Simulation summary

Calculations on rhombohedral ordered Hg0.5Zn0.5S0.5Se0.5 in R3m, No. 160 (under 4 GPa) with PBEsol0 yield a calculated electronic band gap of 1.30 eV.

Calculations on tetragonal Pt5InP in P4/mmm, No. 123 ((001)-plane biaxial strain: -1.5%) with MACE-MPA-0 (machine-learned potential) yield an atomic volume of 15.8 Å3/atom.

With B3PW91, we obtain for hexagonal scandium nitride in P6_3mc, No. 186 (with the lattice vectors of InN) a calculated electronic band gap of 4.45 eV. As measured, unstrained ScN (Fm-3m) has a band gap of 0.9 eV.

With PBEsol, we obtain for monoclinic Mg3Zn4O7 in Cm, No. 8 (Cm site ordering, fraction of unlike pairs = 43%) a calculated electronic band gap of 1.44 eV.

Calculations on La2ScAlO6 in P4/mmm with PBE yield a calculated electronic band gap of 2.93 eV.

Calculations on YAlPAs in Pmm2 (at 1 GPa) with revTPSS yield a calculated lowest direct band-gap energy E_dir of 0.905 eV.

With PET-OMat-S (machine-learned potential), we obtain for tetragonal ScNbMnCo in P4mm, No. 99 a lowest zone-center optical phonon frequency (negative if imaginary) of 107.4 1/cm.

With AM05, we obtain for rock-salt sodium bromide ((001)-plane biaxial strain: -3.6%) a static dielectric constant κ of 6.9. Experimentally, unstrained NaBr (Fm-3m) has a static permittivity of 6.44 (298 K, at 1.6 kHz).

With r2SCAN, we obtain for hexagonal germanium monosulfide in P6_3/mmc, No. 194 a calculated electronic band gap of 0.00 eV. Measurements on GeS (Pnma) find a band gap of 1.59 eV (single crystal, room-temperature absorption).

Calculations on a sheet of WSe2 with HSE06 yield a calculated electronic band gap of 2.18 eV.

With PBEsol, we obtain for orthorhombic Pb3ZrTi2O9 in Pmm2, No. 25 (uniaxial strain ∥ [100]: +1.5%, transverse dimensions constant) (remark: doubtful) a me* of 1.07 m_0.

Calculations on NbRu2Al in Fm-3m with AM05 yield a density of states N(E) averaged over approximately EF ± 0.2 eV of 0.082 states/eV per atom.

Calculations on ilmenite-type zinc metastannate with MACE-MPA-0 (machine-learned potential) yield a relative total energy (R32 phase taken as zero) of -7.21 meV per atom.

With PBE, we obtain for trigonal Pt2Ge3 in P-3m1, No. 164 (with the lattice vectors of Ni2Ge3) an out-of-plane (c-axis) ρλ product of 11.12 10⁻¹⁶ Ω m².

With vdW-DF-cx, we obtain for rhombohedral ordered Mg0.4Zn0.6O in R3m, No. 160 a me* of 0.22 m_0.

Calculations on monoclinic SrZrZn4Sb4 in P2/m, No. 10 with r2SCAN yield a density of states N(E) averaged over approximately EF ± 0.2 eV of 0.423 states/eV per atom.